{"compound": "ordered Pb2ZnSe0.5Te2.5", "space_group": "Pm, No. 6", "system": "under uniaxial strain of -0.5% in the [100] direction", "method": "DFT (PBE)", "longest distance from Se to its first shell of neighbours [Å]": 3.172, "mean transverse strain [%]": 0.156}
{"compound": "LiNdCr2O6", "space_group": "Pmc21, No. 26", "method": "PBE+U", "energy of formation [eV/atom]": -2.51}
{"compound": "Fe2Co3Pt3", "space_group": "Fmmm, No. 69", "system": "at the lattice parameters of Fe2Co3Ni3", "method": "r2SCAN meta-GGA", "net moment [μB/atom]": 1.48}
{"compound": "AgNiCu2", "space_group": "P4mm, No. 99", "system": "at the lattice parameters of CoNiCu2", "method": "DFT (PBEsol)", "mean Fermi velocity [10⁵ m/s]": 6.007, "Drude plasma energy (mean over directions) [eV]": 6.802, "Drude plasma energy (in the basal plane) [eV]": 6.876, "Drude plasma energy (along c) [eV]": 6.651, "resistivity times mean free path, ρλ (mean over directions) [10⁻¹⁶ Ω m²]": 7.257, "resistivity times mean free path, ρλ (in the basal plane) [10⁻¹⁶ Ω m²]": 6.742}
{"compound": "rock-salt GaN", "space_group": "Fm-3m", "method": "r2SCAN meta-GGA", "energy relative to the wurtzite structure [meV/atom]": 405.2}
{"compound": "In6GaSb7", "space_group": "R3m, No. 160", "system": "biaxially strained by -1.6% in the (0001) plane", "method": "DFT (PBE)", "strain normal to the (0001) plane [%]": 0.906}
{"compound": "MgAg4Cd2Sn", "space_group": "R-3m, No. 166", "system": "under uniaxial strain of -0.5% in the [0001] direction", "method": "DFT (PBE)", "volume [Å³/atom]": 19.9}
{"compound": "MgSnO2", "space_group": "P4mm, No. 99", "system": "at the lattice parameters of CdSnO2", "method": "PBEsol+D3", "mean electron mass [m_e]": 0.52}
{"compound": "monoclinic hafnium oxide", "system": "biaxially strained by -1.5% in the (100) plane", "method": "MACE-MPA-0 (machine-learned potential)", "volume [Å³/atom]": 11.5, "lab value": "unstrained HfO2 (P21/c): volume 11.53 Å³/atom (diffraction)"}
{"compound": "Y2Fe5Ni5", "space_group": "Amm2, No. 38", "system": "biaxially strained by +2% in the (001) plane", "method": "DFT (PBE)", "density of states within about 0.4 eV of the Fermi level [states/eV per atom]": 0.989, "spin polarisation near the Fermi level [%]": -51.69, "largest spin moment on one atom [μB]": 2.504, "mean in-plane stress, positive in tension [GPa]": 4.252}
{"compound": "Ba2ZrFeO6", "space_group": "Fm-3m", "method": "revPBE", "density of states within about 0.2 eV of the Fermi level [states/eV per atom]": 0.252, "spin polarisation near the Fermi level [%]": 36.97, "largest spin moment on one atom [μB]": 3.195}
{"compound": "Fe2Pd3", "space_group": "I4/mmm, No. 139", "method": "EAM (force field)", "remark": "doubtful: it relaxed to a cell whose proportions differ from the given one's by over 8%", "shear modulus (Hill average) [GPa]": 33.14, "Young's modulus (Hill average) [GPa]": 93.35, "elastic constant C11 [GPa]": 175.7, "elastic constant C12 [GPa]": 163.6, "elastic constant C13 [GPa]": 167.8, "elastic constant C33 [GPa]": 178.4}
{"compound": "ordered LiTa0.5Nb0.5O3", "space_group": "R-3, No. 148", "method": "PBE0@PBE", "calculated band gap [eV]": 5.40}
{"compound": "ordered Sc0.375Ga0.25Al0.375N", "space_group": "Pm, No. 6", "method": "MACE-MPA-0 (machine-learned potential)", "lowest optical phonon at the zone centre (negative if imaginary) [cm⁻¹]": 113.0}
{"compound": "AuAg9In2", "space_group": "Cmmm, No. 65", "system": "under an applied pressure of 12 GPa", "method": "PBE+D3(BJ)", "density of states within about 0.4 eV of the Fermi level [states/eV per atom]": 0.282}
{"compound": "NbW2PdSi5", "space_group": "Cm, No. 8", "method": "r2SCAN meta-GGA", "density [g/cm³]": 9.153, "mean distance to the nearest neighbour [Å]": 2.580, "lattice constant a [Å]": 8.534, "lattice constant b [Å]": 3.150, "lattice constant c [Å]": 10.28, "β of the conventional cell [°]": 111.7}
{"compound": "HfZrN2", "space_group": "P-6m2", "system": "-3% uniaxial strain along [0001]", "method": "DFT (PBE)", "calculated band gap [eV]": 0.00}
{"compound": "ilmenite-type manganese metagermanate", "system": "(0001) in-plane biaxial strain of +2.4%, no out-of-plane cell relaxation", "method": "DFT (PBEsol)", "net moment [μB/atom]": 0.00}
{"compound": "CoPdNiSi6", "space_group": "Imm2, No. 44", "system": "under uniaxial strain of -1.6% in the [010] direction", "method": "r2SCAN meta-GGA", "density of states within about 0.2 eV of the Fermi level [states/eV per atom]": 0.139, "energy relative to the unstrained cell [meV/atom]": 1.272, "uniaxial stress, positive in tension [GPa]": -1.713}
{"compound": "Hf3Zr2TiN6", "space_group": "Cm, No. 8", "system": "under uniaxial strain of +1% in the [100] direction", "method": "DFT (PBE)", "lattice constant a [Å]": 14.10, "lattice constant b [Å]": 3.185, "lattice constant c [Å]": 6.378, "density [g/cm³]": 10.13, "mean distance to the nearest neighbour [Å]": 2.229, "shortest distance from Ti to its first shell of neighbours [Å]": 2.198}
{"compound": "HfTi3VN5", "space_group": "Cm, No. 8", "system": "biaxially strained by -1% in the (100) plane", "method": "r2SCAN meta-GGA", "calculated band gap [eV]": 0.00}
{"compound": "Zn6Se5Te", "space_group": "R3, No. 146", "method": "PET-OMAD-S (machine-learned potential)", "elastic constant C44 [GPa]": 22.21}
{"compound": "ordered In0.8Ga0.2As0.4Sb0.6", "space_group": "Cm, No. 8", "method": "PBE+D3(BJ)", "volume [Å³/atom]": 31.4}
{"compound": "AlBAs2", "space_group": "P3m1, No. 156", "method": "CHGNet 0.3.0 (machine-learned potential)", "volume [Å³/atom]": 18.1}